Simulation summary

[MACE-MPA-0+D3(BJ) (machine-learned potential)] cubic Na3SbS4: volume = 22 Å³ per atom [experimental value: Na3SbS4 (P-421c): volume 23.39 Å³/atom (diffraction)]
[LDA] Al4C2Sn (R3m): volume = 15 Å³ per atom
[vdW-DF-C09] ZnSiN2 (R3m): volume = 11 Å³ per atom
[PBE] TiSi2O6 (C2), -1.5% isotropic strain within the (001) plane: volume = 15 Å³ per atom
[PBEsol] GeSi6C7 (R3m): volume = 11 Å³ per atom
[PBE] GaAl2N2P (P21), +1% uniaxial strain along [100]: volume = 14 Å³ per atom
[Stillinger-Weber (force field)] Cd3ZnS4 (Cm), +1.2% [100] uniaxial strain: volume = 24 Å³ per atom
[PBEsol] TaNb5N6 (P-62m), -0.8% isotropic strain within the (0001) plane: volume = 10 Å³ per atom
[PBE] HfZrGe2O8 (C2/m), +1% [010] uniaxial strain: volume = 11 Å³ per atom
[PBEsol] MnFeO3 (R3c), under 3 GPa: volume = 9 Å³ per atom
[PBE] Sn4S2SeTe (C2/m), +1% isotropic strain within the (100) plane: volume = 28 Å³ per atom
[PBEsol] Ti4CN3 (Pm-3m), -1% [110] uniaxial strain: volume = 9 Å³ per atom
[PBEsol] NiAl6 (R-3m): volume = 15 Å³ per atom
[Stillinger-Weber (force field)] ZnCd5Te6 (P31m), -2% isotropic strain within the (0001) plane: volume = 32 Å³ per atom
[PBE] Ir2CoNi5Si8 (Pm), -2% [010] uniaxial strain: volume = 13 Å³ per atom
[r²SCAN] ZrWMo2N4 (P2/m), +2% biaxial strain in the (010) plane: volume = 11 Å³ per atom
[MACE-MPA-0 (machine-learned potential)] ZnSnO3 (R32), under 5 GPa: volume = 12 Å³ per atom
[r2SCAN+rVV10] SrO (P4/nmm): volume = 16 Å³ per atom [experimental value: SrO (Fm-3m): volume 17.18 Å³/atom (diffraction)]
[TPSS] cubic perovskite PbZrO3: volume = 14 Å³ per atom [experimental value: PbZrO3 (Pbam): volume 14.25 Å³/atom (300 K, diffraction)]
[PET-OMat-S (machine-learned potential)] MnFeB8 (P2/m): volume = 7 Å³ per atom
[LDA] LaIrGe3 (I4mm): volume = 19 Å³ per atom
[MACE-MPA-0 (machine-learned potential)] HfCoNiSi2 (Cccm): volume = 14 Å³ per atom
[LDA] TiCrN2 (P4/mmm), +2.4% isotropic strain within the (110) plane: volume = 9 Å³ per atom
[SevenNet-l3i5+D3(BJ) (machine-learned potential)] GaAl2B3N6 (Cm), +0.75% [010] uniaxial strain: volume = 9 Å³ per atom